DFT results

Within SCAN+rVV10, HfSTe in P6<sub>3</sub>mc is found to have an atomic volume of 26.6 Å³ per atom. Ca<sub>3</sub>Cd<sub>2</sub>P<sub>4</sub> in C2/m was studied in GAM, where its E<sub>f</sub> equals -0.37 eV/atom. Ca<sub>2</sub>Au<sub>3</sub>Ga in Cm was studied in PET-OMat-S (machine-learned potential), where its lowest Γ-point phonon frequency excluding acoustic modes (imaginary reported as negative) equals 51.34 cm^-1. Cs2NaAsBr2Cl4 in I4/mmm was studied in DFT (LDA), where its conduction-band effective mass equals 0.45 m_e. MnCu in P4/mmm was studied in DFT (r2SCAN), where its density of states N(E) averaged over approximately E<sub>F</sub> ± 0.4 eV equals 0.406 states/eV per atom and its maximum spin magnetic moment on a single atom equals 3.921 μ_B. Within DFT-PBEsol, AgZnPO<sub>4</sub> in I-4 (+1.6% biaxial strain parallel to (001), zero out-of-plane strain) is found to have a low-frequency dielectric constant of 7.5. cristobalite-type GeO<sub>2</sub> in P4<sub>1</sub>2<sub>1</sub>2 was studied in HISS, where its atomic volume equals 15.7 Å³ per atom. When GeO2 (P42/mnm) is measured, the volume is 9.26 Å³/atom (diffraction). Within hybrid DFT (HSE06), WGeSi in Cmmm is found to have an atomic volume of 14.2 Å³ per atom. Co<sub>3</sub>MgC in Pm-3m (keeping the Co<sub>3</sub>ZnC lattice) was studied in MACE-MPA-0 (machine-learned potential) (remark: without LO-TO splitting), where its highest optical phonon frequency at Γ equals 502 cm^-1. Y<sub>2</sub>S<sub>2</sub>Se in Immm (under +6.75% shear between [010] and [100]) was studied in PET-OMAD-S (machine-learned potential) (remark: without LO-TO splitting), where its highest optical phonon frequency at Γ equals 303 cm^-1. Within HSE06+BSE, GeF<sub>4</sub> in I-43m is found to have a binding energy E<sub>b</sub> of the lowest-energy direct exciton of 3.803 eV, an energy of the lowest optically active exciton of 5.413 eV and a refractive index at 589 nm including excitonic effects of 1.416. Ti<sub>3</sub>C in Immm was studied in DFT (LDA) (remark: doubtful: it includes the strain energy of another functional's geometry), where its E<sub>f</sub> equals -0.42 eV/atom.